DFT results

Hf₂Ge [No. 140]; rev-vdW-DF2; calculated band gap 0.00 eV; vs observed: band gap 0 eV (metallic, no gap)
NaH₂N [No. 113], (001) in-plane biaxial strain of -1.5%; rMGGAC; calculated band gap 3.51 eV
Nb₂LuLaO₈ [No. 8], (001) in-plane biaxial strain of +1%; HSE06 hybrid DFT; calculated band gap 4.24 eV
hexagonal SnNi₃, biaxially strained by +1.6% in the (0001) plane, cell otherwise fixed; HSE06 hybrid DFT; calculated band gap 0.00 eV; vs observed: unstrained SnNi3 (P63/mmc): band gap 0 eV (metallic, no gap)